First-principles data

Formula & Space group & System & measured & Theory & Remark & Result \\
\hline
hcp Cu & - & (11-20) plane strained biaxially by -2.4% & unstrained Cu (Fm-3m): volume = 11.81 Å³/atom (diffraction) & WC & - & volume 11.3 Å³ per atom \\
TiSiO4 & P2 & - & - & MS2 & - & calculated band gap 4.41 eV \\
HfSnSe2Te2 & #187 & at 3 GPa & - & MS2 & - & calculated band gap 0.00 eV \\
HfZrS2Se2 & - & sheet & - & PBE0@PBE & - & calculated smallest direct gap 2.348 eV \\
β′-AgZn & - & ε_[110] = +2.25%, uniaxial & - & GGA-PBEsol & - & density of states within about 0.2 eV of the Fermi level 0.244 states/eV per atom; mean Fermi velocity 14.16 10⁵ m/s \\
MgAg6Cl8 & Fm-3m & - & - & revTPSS & doubtful: it includes the strain energy of another functional's geometry & formation energy -0.64 eV per atom \\
Ru3CoNi8 & Pmmm & - & - & GGA-PBE & - & density of states within about 0.4 eV of the Fermi level 1.719 states/eV per atom; spin polarisation near the Fermi level -8.14 %; largest spin moment on one atom 1.300 μB \\
W3Mo & R-3m & - & - & GGA-PBEsol & - & lattice constant a 8.911 Å; lattice constant c 2.729 Å; density 17.19 g/cm³; mean distance to the nearest neighbour 2.728 Å \\
WP & P63/mmc & at 2.5 GPa, started as wurtzite & - & optB86b-vdW & - & density of states within about 0.2 eV of the Fermi level 0.948 states/eV per atom; mean Fermi velocity 4.115 10⁵ m/s; enthalpy relative to the WC type structure 795.8 meV/atom \\
Al12As9SbP2 & Pm & +2.4% biaxial strain in the (010) plane, other dimensions held & - & CHGNet 0.3.0 (machine-learned potential) & - & energy relative to the unstrained cell 10.10 meV/atom; mean in-plane stress, positive in tension 2.789 GPa \\
PbCo2ZrO6 & #123 & - & - & GGA-PBEsol & - & density of states within about 0.2 eV of the Fermi level 0.478 states/eV per atom \\
In3La & #221 & - & - & GGA-PBE & - & bulk modulus 50 GPa \\
GaAl7P8 & #6 & ε_[010] = +2%, uniaxial & - & LAK & - & mean electron effective mass 0.34 electron masses \\
Ag & - & at 6 GPa & - & SCC-DFTB (tight binding) & - & density of states within about 0.2 eV of the Fermi level 0.322 states/eV per atom; mean Fermi velocity 11.97 10⁵ m/s \\
NiCoSi4 & #166 & at 1.5 GPa & - & r²SCAN & - & volume 12.5 Å³ per atom \\
Hf3ZrS8 & #12 & - & - & GLLB-SC & doubtful & mean electron effective mass 0.63 electron masses \\
SnGe3 & #156 & under biaxial strain of +1.6% in the (0001) plane, other dimensions fixed & - & r²SCAN & - & density of states within about 0.2 eV of the Fermi level 0.048 states/eV per atom \\
In2Ga2AlN5 & #44 & (001) plane strained biaxially by +1% & - & GGA-PBEsol & - & longest distance from Al to its first shell of neighbours 1.923 Å; strain normal to the (001) plane -1.193 % \\
GeSb2Te4 & - & freestanding sheet & - & HSE06@PBE & - & calculated smallest direct gap 0.865 eV \\
pyrophanite (MnTiO3) & R-3 & - & - & PBEsol+U & doubtful & hole mass (harmonic mean over directions) 2.645 m_e \\
TiWAl2Co2 & #6 & - & - & WC & doubtful: it includes the strain energy of another functional's geometry & energy relative to the Imm2 order 16.00 meV/atom \\
PdPbBi & #107 & (001) plane strained biaxially by +1% & - & optB88-vdW & - & density of states at the Fermi level 0.442 states/eV per atom; mean Fermi velocity 8.292 10⁵ m/s; energy relative to the unstrained cell 1.529 meV/atom; mean in-plane stress, positive in tension 0.883 GPa \\
MgCdPb2O4 & #6 & - & - & PW91 & doubtful & hole mass (harmonic mean over directions) 2.786 m_e \\
perovskite EuTiO3 & #221 & under biaxial strain of +1.5% in the (001) plane, other dimensions fixed & unstrained EuTiO3 (I4/mcm): saturation moment per atom = 1.386 μB (powder, in a saturating field, 1.3 K, saturation magnetisation above 1.4 T) & GGA-PBEsol & - & net magnetic moment 1.37 μB per atom \\